DFT results

Al$_2$Se$_3$ [Cc]; GW (G0W0 from r²SCAN); computed band gap: 3.59 eV; vs measured: band gap 3.1 eV
InBaTl$_3$I$_6$ [Cmc2$_1$]; r²SCAN+rVV10; formation energy: -1.02 eV/atom
Pd$_2$MgCa [Fm$\bar{3}$m], wavelength: 633, thickness: 10; PBEsol; least plasma energy over polarisations: 6.31 eV; ratio of the second-greatest to the greatest of the three principal plasma energies: 1; reflectance at 633 nm: 66 %; plasmonic quality −ε1/ε2 at 633 nm: 1.00; lightness L*: 81; redness a*: 2
Zr6TcPb2 [P-62m]; r²SCAN; computed band gap: 0.00 eV
La$_2$O$_6$C$_4$ [C2/m]; r²SCAN; electronic permittivity by r2SCAN: 3.75
CrInBr$_3$ [C2/c]; r²SCAN+rVV10; formation energy: -0.87 eV/atom
YbSn [P4/mmm]; r²SCAN; formation energy: -0.72 eV/atom
TaSn$_2$AlO$_6$ [R3]; an optimally tuned hybrid (PBE-based, with a spin-orbit correction); computed excess of the least direct gap over the band gap, by the optimally tuned hybrid: 0.76 eV
SnTi$_2$ [P6$_3$/mmc]; r²SCAN; formation energy: -0.37 eV/atom
BiTl$_2$Li [Fm$\bar{3}$m]; r²SCAN; share of sunlight that a flat surface absorbs: 37 %; plasmonic quality −ε1/ε2 at 300 nm: 2.03; reflectance at 300 nm: 78 %; transmittance of daylight through a film 10 nm thick: 11 %; contrast of the reflectance between polarisations at 300 nm: 0 points; ratio of the second-greatest to the greatest of the three principal plasma energies: 1
Cd$_2$SiO$_4$ [I$\bar{4}$2m]; HSE06; net magnetic moment: 0.00 μB/atom
LiI3·2H2O [P1]; r²SCAN; electronic permittivity: 4.21
ZrSr$_2$TeO$_6$ [C2/m]; r²SCAN; electronic permittivity: 5.35; lowest optical vibration at Γ: -180 cm⁻¹; highest vibration at Γ, with the longitudinal shift: 708 cm⁻¹
Cs2Li2HfTe4 [C2/m]; r²SCAN; computed band gap: 0.81 eV
ScOCl [Pmmn]; the Bethe-Salpeter equation (on r²SCAN's bands); binding energy of the lowest singlet exciton by the Bethe-Salpeter equation: 1.045 eV; height of the first bright exciton above the lowest singlet: 17 meV; separation of the lowest singlet from the first that isn't dark: 17 meV; total oscillator strength of the first bright exciton: 1.99 per nm³; best-polarised oscillator strength of the first bright exciton: 6.0 per nm³; height of the lowest singlet exciton above the lowest triplet: 126.4 meV
tetragonal In2GaAlP4 [I-42m, no. 121]; r²SCAN, of the electrons alone, at long wavelengths; refractive index: 2.990; birefringence: 0.020
Ga$_4$YbLi [P$\bar{6}$m2]; PBEsol, at 300 K with vibrations; volume at 300 K with vibrations by PBEsol: 18.17 Å³ per atom
NbCu$_2$KSe$_4$ [Ama2]; r²SCAN+rVV10; lowest optical vibration at Γ: 35 cm⁻¹; highest vibration at Γ, with the longitudinal shift: 338 cm⁻¹
BeTiC [P$\bar{6}$m2]; r²SCAN; net magnetic moment: 0.00 μB/atom
beta-ZrNCl; vdW-DF-cx; density: 4.48 g/cm³; energy above competing phases: -178 meV/atom
AlScO$_3$ [R3c]; HSE06; computed least direct gap: 6.80 eV
Sn$_2$Pd$_2$Mg [P$\bar{3}$m1]; PBEsol; resistivity at 300 K of a square wire 8 nm wide: 21.9 μΩ cm
Pd$_3$Na$_7$As$_2$ [P$\bar{3}$m1]; r²SCAN, for the best-conducting or the mean polarisation (remark: above a zero of ε1 at 3.14 eV that is too damped to count); energy of the lowest plasmon for the best-conducting or the mean polarisation: 5.40 eV
BaSn2V2O8 [R-3m]; r²SCAN; density: 4.08 g/cm³; energy above competing phases: 60 meV/atom; cohesive energy: 5.52 eV/atom
full-Heusler PbPd$_2$Y; r²SCAN, from the optical spectrum; plasma energy of the free electrons: 5.07 eV
ReWO$_6$ [Fm$\bar{3}$m]; r²SCAN; net magnetic moment: 0.00 μB/atom
NbNBr$_2$ [Cmcm]; r²SCAN+D4; computed band gap: 1.51 eV
Ba3SrTa2O9 [P63/m]; PBE0; formation energy: -3.12 eV/atom
Hf$_3$NaN$_4$ [R$\bar{3}$m]; r²SCAN; net magnetic moment: 0.00 μB/atom
KAuPo [I41md]; r²SCAN+rVV10; net magnetic moment: 0.00 μB/atom
SnNb$_4$HfC$_4$ [R$\bar{3}$m]; PBEsol, fully quasi-harmonic; mean linear thermal expansion at 300 K in the full quasi-harmonic approximation by PBEsol: 5.9 10⁻⁶/K
ZrB2O4F2 [Fmm2]; HSE06; computed band gap: 6.06 eV